{"formula": "Pt5PdTe4S8", "sg": "P1", "xc": "HSE06+D3(BJ)", "calculated bandgap [eV]": 0.33}
{"formula": "EuAl2Ge2(11-20)", "sg": "P-3m1, No. 164", "case": "4.2 Å slab", "xc": "HSE12", "remark": "doubtful", "electron affinity [eV]": 3.51}
{"formula": "IrCuO4", "sg": "I41md, No. 109", "case": "v(Ir)^{0} defect, pure-element reservoirs, 24-atom supercell", "xc": "r²SCAN", "defect formation enthalpy ΔH_f [eV]": 7.82}
{"formula": "ThSi2-type YSi2", "sg": "I41/amd, No. 141", "case": "Zr(Y) defect, substitution level 1/10", "xc": "GGA-PBEsol", "electronic DOS in a window of about ±0.4 eV centered on the Fermi energy [states/eV per atom]": 0.424}
{"formula": "CoVO4(100)", "sg": "C2/m, No. 12", "case": "16.6 Å slab", "xc": "HSE", "IP [eV]": 9.54}
{"formula": "Ti4Ir2Co(10-11)", "sg": "R-3m, No. 166", "case": "10.9 Å slab", "xc": "r²SCAN", "remark": "doubtful", "electronic DOS in a window of about ±0.2 eV centered on the Fermi energy [states/eV per atom]": 0.724, "spin polarization near E_F [%]": 2.95, "largest on-site spin moment [μ_B]": 1.479}
{"formula": "Cs2TlAs(010)", "sg": "P21/m, No. 11", "case": "9.9 Å slab", "xc": "r²SCAN", "IP [eV]": 2.33}
{"formula": "Ca2MgAsSb(100)", "sg": "Cmc21, No. 36", "case": "4.4 Å slab", "xc": "GGA-PBEsol", "electron affinity [eV]": 3.04}
{"formula": "K2WO3S", "sg": "P-1, No. 2", "case": "P(S) defect, substitution level 1/4", "xc": "HISS", "calculated HOMO-LUMO gap [eV]": 2.044, "total spin magnetic moment of the cell [μ_B]": 1, "largest on-site spin moment [μ_B]": 0.455}
{"formula": "V2MoCr(110)", "sg": "P4/mmm, No. 123", "case": "6.3 Å slab", "xc": "r²SCAN", "surface energy σ [J/m²]": 3.05}
{"formula": "Cd3SnSe4(100)", "sg": "I-42m, No. 121", "case": "15.6 Å slab", "xc": "GGA-PBEsol", "electron affinity [eV]": 4.92}
{"formula": "α-CaH2", "xc": "HSE", "mass density [g/cm3]": 1.961, "avg. NN distance r_NN [angstrom]": 2.290, "lattice constant a [angstrom]": 5.903, "b-axis lattice constant [angstrom]": 3.569, "c-axis lattice parameter [angstrom]": 6.766, "average bond length from H to its 3 closest atoms [angstrom]": 2.354, "experiment": "density 1.9 g/cm³ (298 K), a = 5.995, b = 3.598, c = 6.806 Å (293 K, diffraction, on the paper's own axes)"}
{"formula": "Mg2ScCu", "sg": "P4mm, No. 99", "case": "Cu(Mg)^{0} defect (12-fold site), pure-element reservoirs, 32-atom supercell", "xc": "DFT-LDA", "remark": "doubtful: it includes the strain energy of another functional's geometry", "defect formation enthalpy ΔH_f [eV]": 0.57}
{"formula": "MgSc4Zr", "sg": "P4/mmm, No. 123", "xc": "PET-MAD-S 1.6 (machine-learned potential)", "remark": "without LO-TO splitting", "highest Γ-point phonon frequency [cm^-1]": 239}
{"formula": "TaWS2Se2", "sg": "Cm, No. 8", "case": "2D sheet, number of layers: 1", "xc": "rVV10", "electronic DOS in a window of about ±0.2 eV centered on the Fermi energy [states/eV per atom]": 0.531}
{"formula": "InAl2BAs4", "sg": "R3m", "case": "neutral B vacancy, 32-atom cell, from the pure elements", "xc": "DFT-LDA", "remark": "doubtful: it includes the strain energy of another functional's geometry", "defect formation enthalpy ΔH_f [eV]": -0.84}
{"formula": "YB6(110)", "sg": "Pm-3m, No. 221", "case": "14.4 Å slab", "xc": "HISS", "remark": "doubtful: it includes the strain energy of another functional's geometry", "surface energy σ [J/m²]": 3.10}
{"formula": "B1 ZnO", "case": "N(O) defect, 25% N doping", "xc": "GGA-PBEsol", "remark": "doubtful", "total spin magnetic moment of the cell [μ_B]": 0.383, "largest on-site spin moment [μ_B]": 0.140}
{"formula": "KAuCdS2(010)", "sg": "P2/c, No. 13", "case": "10.7 Å slab", "xc": "r²SCAN", "surface energy σ [J/m²]": 0.51}
{"formula": "LiYPo2", "sg": "R-3m", "xc": "GGA-PBEsol", "V/N [A^3/atom]": 29.6}
{"formula": "Cs2MnF2Cl4", "sg": "I4/mmm", "case": "(100) surface, 13.8 Å film", "xc": "HISS", "electron affinity [eV]": 5.80}
{"formula": "Nb2RuSi2", "sg": "P4/mbm, No. 127", "xc": "r2SCAN+rVV10", "V/N [A^3/atom]": 15.0}
{"formula": "Y2FeAl4Ga2", "sg": "I4/mmm, No. 139", "xc": "GGA-PBEsol", "mass density [g/cm3]": 5.019, "avg. NN distance r_NN [angstrom]": 2.517, "lattice constant a [angstrom]": 6.070, "c-axis lattice parameter [angstrom]": 8.640, "average bond length from Ga to its 5 closest atoms [angstrom]": 2.664, "average bond length from Al to its 5 closest atoms [angstrom]": 2.659}
{"formula": "Mn(010)", "sg": "Cmcm, No. 63", "case": "13.7 Å slab", "xc": "GGA-PBEsol", "electronic DOS in a window of about ±0.2 eV centered on the Fermi energy [states/eV per atom]": 1.381}
{"formula": "Rb2SnZn2Te4", "sg": "C2/m, No. 12", "xc": "HSE", "shortest interatomic distance [angstrom]": 2.599}
{"formula": "Ru2GeSn", "sg": "P4/mmm, No. 123", "xc": "r²SCAN", "lattice constant a [angstrom]": 3.092, "c-axis lattice parameter [angstrom]": 6.305}
{"formula": "Ag2SnTe3", "sg": "Fdd2, No. 43", "case": "Cl(Te) defect (site 1 of 3), substitution level 1/12", "xc": "PET-OMat-S (machine-learned potential)", "substitution energy [eV]": -0.71}
{"formula": "Zr3Ti5PN7", "sg": "C222", "case": "middle pair", "xc": "r²SCAN", "lattice constant a [angstrom]": 6.350, "b-axis lattice constant [angstrom]": 17.97, "c-axis lattice parameter [angstrom]": 6.349, "closest separation of the P atom pair [angstrom]": 4.490}
{"formula": "Ti2NbSn", "sg": "Fm-3m, No. 225", "case": "Ti(Sn)^{0} defect, pure-element reservoirs, 32-atom supercell", "xc": "GGA-PBEsol", "defect formation enthalpy ΔH_f [eV]": 1.53}
{"formula": "CaIrCoSi2", "sg": "I-4m2, No. 119", "case": "O(i)^{0} defect, pure-element reservoirs, 25-atom supercell", "xc": "HSE", "remark": "doubtful: it includes the strain energy of another functional's geometry", "defect formation enthalpy ΔH_f [eV]": -1.46}
{"formula": "InGaS2", "sg": "P21/m", "case": "(010) surface, 11.0 Å film", "xc": "GGA-PBEsol", "IP [eV]": 4.89}
{"formula": "Mg4ZnSe5", "sg": "R3m, No. 160", "xc": "GGA-PBEsol", "calculated E_g^dir [eV]": 1.875}